Br$_3$I$_3$K$_2$Sn (space group Fmm2, orthorhombic) by PET-MAD-S 1.6 (machine-learned potential) -> formation energy per atom -1.3 eV atom⁻¹
ordered Sn$_{0.5}$Si$_{0.5}$C (space group P6$_3$mc, hexagonal), -0.8% biaxial strain in the (0001) plane by HSE06@PBE -> theoretical direct gap E$_g$,dir 3.053 eV
ordered Sn$_{0.25}$Si$_{0.75}$ (space group Pm, monoclinic) by LDA -> volume per atom 23 Å3/atom
yttrium nickelate (space group Pm-3m, cubic), at 3 GPa by rSCAN -> mean density of states in a window of roughly ±0.2 eV centred on E$_F$ 0.212 states/eV per atom
CdGe$_2$O$_7$Sn (space group C2, monoclinic) by r²SCAN+rVV10 -> conduction-band effective mass 0.27 m0
In3AlAs4 (space group Cm), Cm order with 46% unlike pairs by PET-OMAD-S (machine-learned potential) -> relative energy vs. the Cm ordering with 42% heteroatomic pairs -2.927 meV/atom
InPtZn (space group Imma, orthorhombic), +1.2% uniaxial strain along [001] by PBEsol -> mean density of states in a window of roughly ±0.2 eV centred on E$_F$ 0.323 states/eV per atom, energy difference ΔE with respect to the unstrained lattice 0.556 meV/atom, stress along the uniaxial loading direction (positive for tension) 0.915 GPa
ordered Al$_{0.625}$Ga$_{0.375}$Te$_{0.5}$Se$_{0.5}$, free-standing 2D crystal, -1.6% biaxial strain in its plane by HSE06@PBE (remark: doubtful) -> ionization potential (IP) 5.2 eV
CrMnSeTe (space group P3m1) by PBEsol (remark: doubtful: the run may have ended in a false, metastable or unconverged electronic or spin state) -> theoretical bandgap energy 0.0 eV
silver antimony selenide (space group P4/mmm, tetragonal), +1.5% uniaxial strain along [110], other dimensions held by PBEsol -> theoretical bandgap energy 0.0 eV; vs observed: unstrained AgSbSe2 (Fm-3m): band gap 0.58 eV (298 K)
B-tantala by PBEsol -> direction-averaged hole mass m$_h$ (harmonic mean) 3.914 m0
O$_4$OsSrZn (space group I4mm, tetragonal), at 1.5 GPa by r²SCAN+SOC -> mean density of states in a window of roughly ±0.2 eV centred on E$_F$ 0.396 states/eV per atom
cupric fluoride, free-standing 2D crystal, +1.2% biaxial strain in its plane by r2SCAN -> ionization potential (IP) 8.0 eV
ZrTi3Si4 (space group Pmmm) by PET-OMAD-S (machine-learned potential) -> volume per atom 15 Å3/atom
SnPbSSe, sheet, +1.5% biaxial strain in its plane by GLLB-SC (remark: doubtful) -> conduction-band effective mass 0.21 m0
calcium titanium oxide (space group Pm-3m, cubic), on the lattice of CaZrO3 by LDA -> conduction-band effective mass 0.62 m0
ordered Hg$_{0.5}$Zn$_{0.5}$Te (space group R3m, rhombohedral), +1% biaxial strain in the (11-20) plane by PET-OMat-S+D3(BJ) (machine-learned potential) -> energy difference ΔE with respect to the unstrained lattice 1.508 meV/atom, average in-plane stress (tensile positive) 0.756 GPa
CdZrO3 (space group R3c), -1.5% uniaxial strain along [1-100] by MACE-MPA-0 (machine-learned potential) -> energy difference ΔE with respect to the unstrained lattice 1.637 meV/atom, stress along the uniaxial loading direction (positive for tension) -2.578 GPa
AlCu$_2$Ti (space group P4mm, tetragonal) by EAM (force field) (remark: doubtful: it relaxed to a cell whose proportions differ from the given one's by over 8%) -> bulk modulus B$_0$ 86 GPa
Mo4S5Se3 (space group Pm), Pm order with 50% unlike pairs by PBE+D3(BJ) -> formation energy per atom -0.9 eV atom⁻¹
ordered In$_{0.25}$Al$_{0.75}$As (space group P-4m2, tetragonal) by HSE06@PBE -> theoretical direct gap E$_g$,dir 1.736 eV
H2MnO2, sheet, -1% biaxial strain in its plane by PBEsol -> ionization potential (IP) 1.7 eV
ordered MgGe$_{0.5}$Si$_{0.5}$O$_3$ (space group R3, rhombohedral) by SevenNet-0 (machine-learned potential) -> second-order elastic constant C$_{44}$ 75.48 GPa, ν (Hill average) 0.274, isotropic aggregate V$_P$ 8.416 km/s, transverse elastic wave velocity in the polycrystal 4.695 km/s, Debye temperature from elastic constants 732.6 K
Ba$_2$O$_6$TaZr (space group P4/mmm, tetragonal) by PBEsol -> mean density of states in a window of roughly ±0.2 eV centred on E$_F$ 0.211 states/eV per atom
MgZnHf2O6 (space group R3) by HSE06 -> theoretical bandgap energy 6.5 eV
Ta$_3$W$_2$ (space group Fmmm, orthorhombic), -1% uniaxial strain along [100] by r²SCAN+D3(BJ) -> mean density of states in a window of roughly ±0.2 eV centred on E$_F$ 0.830 states/eV per atom
ordered Ga$_{0.75}$In$_{0.25}$Sb (space group P3m1, trigonal) by PET-MAD-S 1.6 (machine-learned potential) -> bulk modulus B$_0$ 46 GPa
pyrochlore Dy$_2$Hf$_2$O$_7$, +1% uniaxial strain along [110] by PET-OMat-S (machine-learned potential) -> volume per atom 13 Å3/atom
CuAu-ordered GaP$_{0.5}$As$_{0.5}$, on the lattice of Al2PAs by PW91+SOC -> theoretical direct gap E$_g$,dir 0.937 eV; vs observed: GaP0.5As0.5 (alloy, F-43m): smallest direct gap 2.04 eV (polycrystal, 1e+17 carriers per cm³, 300 K, electroreflectance)
titanium monosilicide (space group Cmmm, orthorhombic), +2.4% biaxial strain in the (100) plane by PET-OMAD-S (machine-learned potential) (remark: without LO-TO splitting) -> ω$_{max}$(Γ) 347 1/cm
ordered Hf$_{0.75}$Zr$_{0.25}$Se$_2$ (space group Cmmm, orthorhombic) by PBEsol -> D$_{calc}$ 7.789 g cm⁻³, mean nearest-neighbour distance 2.734 Å, length of lattice vector a 8.310 Å, lattice constant b 13.17 Å, cell length c 4.901 Å, mean bond length between the Se site and its 4 nearest neighbours 2.809 Å
delta′-dititanium nitride, +2% biaxial strain in the (100) plane by GFN1-xTB (tight binding) -> volume per atom 12 Å3/atom; vs observed: unstrained Ti2N (I41/amd): volume 12.58 Å³/atom (diffraction)